| Crystal | Space group | Case | experimental value | Method | Remark | Result |
|---|---|---|---|---|---|---|
| TiMo3Se6Te2 | Imm2 | Br substituting for Se (next to 3 Mo), 1 in 12 | - | DFT-LDA | - | electronic density of states near the Fermi level (within about 0.4 eV) 0.336 states/eV per atom |
| A15 tantalum | - | - | Ta (Im-3m): band gap 0 eV (a metal, no gap) | SG4 | - | calculated energy gap 0.0 eV |
| ordered In0.5Ga1.5NAs | Pm, monoclinic | neutral As_N center (next to 3 Ga and 1 In), 32-atom simulation cell, with respect to the elemental phases | - | r²SCAN | - | formation energy -1.0 eV |
| ScNiCu | Cmcm | (100) surface, 3.9 Å film | - | HSEsol | doubtful: it includes the strain energy of another functional's geometry | specific surface energy 1.7 J/m² |
| CsKS | P4/nmm, tetragonal | - | - | r²SCAN | - | heat of formation -1.3 eV per atom |
| alpha-molybdenum diboride | P6/mmm, hexagonal | (11-20) surface plane, slab thickness = 7.5 Å | - | DFT-LDA | - | electronic density of states near the Fermi level (within about 0.2 eV) 0.671 states/eV per atom |
| Ga4N3P | - | thin (11-20)-oriented layer, about 8 Å thick, orientation given in the ordered crystal's axes, with antimony in place of the outermost phosphorus | - | HSE | - | E_vac − E_CBM 3.8 eV |
| IrNi7 | Fm-3m | - | - | PBEsol+DMFT | - | largest persistent d-electron local moment in the paramagnet 0.456 μB; max. d-shell μ_inst 1.051 μB |
| magnesium orthovanadate | Cmce, orthorhombic | Au_V center, 1 of 4 replaced | - | GGA-PBEsol | doubtful: the moment doesn't fit the electron count, so bands are partly filled on this k-mesh | total spin magnetic moment of the cell 1.5 μB; largest atomic spin magnetic moment 0.336 μB |
| YIr3 | C2/m, monoclinic | neutral H_i center, in the yttrium-rich limit, using a cell of 36 atoms | - | vdW-DF-cx | doubtful: it includes the strain energy of another functional's geometry | formation energy 0.2 eV |
| 2H-cadmium iodide | - | free-standing 2D crystal, 2 monolayers | CdI2 (P-3m1): band gap 3.48 eV (an indirect gap, at 77 K, by optical absorption, on a single crystal) | rev-vdW-DF2 | - | calculated energy gap 2.2 eV |
| WTiO4 | Pmc2_1, orthorhombic | - | - | GGA-PBEsol | - | lowest optical phonon frequency at Γ (imaginary shown as negative) 48.81 cm⁻¹ |
| Zr2B | R3m, rhombohedral | (11-20) surface plane, slab thickness = 6.3 Å | - | r²SCAN | doubtful: the cells may differ in a second way, such as a distortion that only some of them made, so their differences needn't come from the stated change | specific surface energy 2.1 J/m² |
| sigma-nickel pyrophosphate | P2_1/c, monoclinic | (010) surface plane, slab thickness = 9.8 Å | - | r²SCAN | not the ground state | largest atomic spin magnetic moment 1.728 μB |
| Ti2N2S | Cmc21 | (010) surface, 11.8 Å film | - | optB88-vdW | - | E_vac − E_CBM 4.6 eV |
| Sr2Mg5Ag5 | Pmmm, orthorhombic | - | - | GGA-PBEsol | - | electronic density of states near the Fermi level (within about 0.4 eV) 0.504 states/eV per atom |